Calculated properties

crystal; space group; system; functional; remark; result; experiment
CsCl-type AlRu; -; Nb dopant on an Al site (Nb_Al), 25% Nb doping; DFT (r2SCAN); -; "a 3.030 Å; ⟨d⟩ from the doped site to its 8 NNs 2.624 Å; relative variation of the volume per atom 4.944 %"; -
Ti3CN2; Cmmm; (010) surface, 12.7 Å film; DFT (PBEsol); -; E_surf 1.68 J/m^2; -
zinc blende Si0.5Ge0.5(110) slab; F-43m, no. 216; H-terminated 6.0 Å slab; hybrid DFT (HSE06); -; computed minimum direct energy gap 2.230 eV; -
lithium hexafluorobismuthate (LiBiF6); R-3, no. 148; -; DFT (PBE); -; "a 5.380 Å; c lattice constant 14.20 Å"; a = 5.181, c = 13.99 Å (powder XRD)
cubic gallium phosphide(110) slab; -; 9.6 Å thin film; rSCAN; -; electron affinity 4.44 eV; electron affinity = 3.74 eV ((110) face, photoemission ionisation energy less the band gap)
MoS3Se3W2; -; free-standing 2D crystal; HSE03; doubtful; electron affinity 3.50 eV; -
CdZnO2; Pmn21; Fe substituting for Zn, 1 in 8; DFT (r2SCAN); doubtful: the moment doesn't fit the electron count, so bands are partly filled on this k-mesh; "net μ_spin per cell 4.963 μ_B; largest on-site spin moment 3.663 μ_B"; -
Nd-Y compound NdY; R-3m, no. 166; -; LDA (VWN); not the ground state; "near-Fermi-level density of states (DOS, window half-width ≈ 0.2 eV) 7.025 states/eV per atom; Fermi-surface average of v_F 0.672 10⁵ m/s; spin polarization near the Fermi level 80.24 %; largest on-site spin moment 3.524 μ_B"; -
germanium selenide (GeSe); -; free-standing 2D crystal; DFT (r2SCAN); -; valence band maximum below the vacuum level 4.29 eV; -
ILiOPb; C2/m, no. 12; neutral native I interstitial (I_i), 24-atom supercell, referenced to the pure elements; LAK; doubtful: it includes the strain energy of another functional's geometry; formation enthalpy 1.16 eV; -
GeSi6Sn5; P31m, no. 157; -; DFT (PBEsol); -; average volume per atom 25.9 Å^3/atom; -
Li-Ag-Pd compound Li2AgPd; Fm-3m, no. 225; (110) surface, 8.4 Å thin film; DFT (PBE); doubtful; near-Fermi-level density of states (DOS, window half-width ≈ 0.2 eV) 0.211 states/eV per atom; -
lanthanum yttrium oxide (LaYO3); P3m1, no. 156; (11-20) surface, 5.7 Å thin film; DFT (PBEsol); -; electron affinity 1.36 eV; -
GaAlNP; P3m1; (11-20) surface, 7.1 Å film; RPBE; doubtful: it includes the strain energy of another functional's geometry; E_surf 0.37 J/m^2; -
AuInTe2 (gold indium telluride); R3m, no. 160; (11-20) surface, 4.6 Å thin film; DFT (PBE); -; E_surf 0.09 J/m^2; -
α-gold monoselenide; -; free-standing 2D crystal, thickness 1 layer; PBE+D3(BJ); -; cleavage energy 0.52 J/m^2; -